When TiMoSi4 (space group C2/m) is calculated with r²SCAN, the mean interband ε″ (800–2500 nm) is 20. We ran r²SCAN on the La-Y-Cu compound LaY2Cu6 (space group #191) and found that its bulk modulus K is 80 GPa. We ran r²SCAN on the Au-Zn compound Au8Zn (space group #139) and found that its mean interband ε″ (800–2500 nm) is 16. We ran r²SCAN on the ytterbium osmium phosphide YbOs2P2 (space group #139) and found that its unscreened Drude ħω_p is 3.82 eV, its minimum unscreened ħω_p over polarizations is 3.36 eV, its ħω of the lowest plasmon is 21.02 eV, its solar absorptance of an opaque sample is 51 %, its visible light transmission (VLT) through a 10 nm film is 38 % and its hyperbolic spectral bandwidth Δ(ħω) is 0.00 eV. We ran r²SCAN on Mg3GaSn2 (space group C2/c) and found that its N(EF) with SOC is 0.37 per eV per atom. When C14H20ClN (space group #4) is calculated with r2SCAN+rVV10 shifted to the HSE06 gap, the direct absorption edge (α = 1 μm⁻¹) is 5.27 eV, the calculated absorption onset energy minus bandgap is 0.13 eV, the direct absorption edge (α = 10 μm⁻¹) is 5.34 eV, the direct absorption coefficient at 589 nm is 0.00 per μm and the ideal solar cell efficiency for a 0.5 μm thick absorber with direct absorption only is 0.0 %. When the Mn-Co-Ga compound MnCoGa2 (space group #139) is calculated with r²SCAN, the magnetic moment per atom is 0.00 Bohr magnetons per atom. As measured, MnCoGa2 (Fm-3m) has a saturation moment per atom of 0.335 μB (5 K, magnetometry). When C13H10BrF3N2O2 (space group P-1) is calculated with r2SCAN+rVV10, the atomic volume is 10.3 Å^3/atom. We ran r²SCAN on the La-Sc-Pd compound LaSc2Pd3 (space group #123) and found that its average Bader volume of La is 22.4 Å^3, its average Bader volume of Sc is 10.9 Å^3 and its average Bader volume of Pd is 25.0 Å^3. When CuSeO3 (space group #11) is calculated with r2SCAN+rVV10, the 11 component of the elastic stiffness tensor in Voigt notation is 54.5 GPa, the 12 component of the elastic stiffness tensor in Voigt notation is 7.6 GPa, the 13 component of the elastic stiffness tensor in Voigt notation is 14.7 GPa, the 22 component of the elastic stiffness tensor in Voigt notation is 50.7 GPa, the 23 component of the elastic stiffness tensor in Voigt notation is 21.6 GPa and the 33 component of the elastic stiffness tensor in Voigt notation is 70.5 GPa. We ran r2SCAN+rVV10 on the rubidium bismuth tin sulfide Rb3Bi3SnS8 (space group #166) and found that its unsigned quadrupole coupling constant (QCC) of Bi is 37.5 MHz, its highest-frequency Bi NQR line is 5.81 MHz, its principal component of the electric field gradient at the tin site is 1.36 ×10²¹ V/m² and its asymmetry parameter of the electric field gradient at Sn is 0.00. When RbAgYCl5 (space group C2/c) is calculated with r2SCAN+rVV10 shifted to the HSE06 gap, the direct absorption edge (α = 1 μm⁻¹) is 5.13 eV, the calculated absorption onset energy minus bandgap is 0.25 eV, the direct absorption edge (α = 10 μm⁻¹) is 5.50 eV, the direct absorption coefficient at 589 nm is 0.00 per μm and the ideal solar cell efficiency for a 0.5 μm thick absorber with direct absorption only is 0.0 %. When GdIr2B2 (space group Fddd) is calculated with r²SCAN, the bulk modulus K is 208 GPa. We ran r²SCAN on Y6Zn23 (space group Fm-3m) and found that its Fermi-level DOS projected onto Y 4d orbitals (per eV per Y atom) is 0.76 and its Fermi-level DOS projected onto Zn 3d orbitals (per eV per Zn atom) is 0.007. When C12H10CuN4O4 (space group #14) is calculated with HSE06, the calculated smallest valence-to-conduction band separation at the same k-point is 3.51 eV. We ran r2SCAN+U on K2CeAlSi4O12 (space group #15) and found that its ∂Eg/∂p is -2.6 meV/GPa, its calculated hydrostatic deformation potential of the gap (dE_g/dlnV) is 0.12 eV, its calculated V(∂Eg^dir/∂V) is 0.12 eV, its d ln M/d ln V is 0.02 and its bulk modulus of elasticity is 47.7 GPa.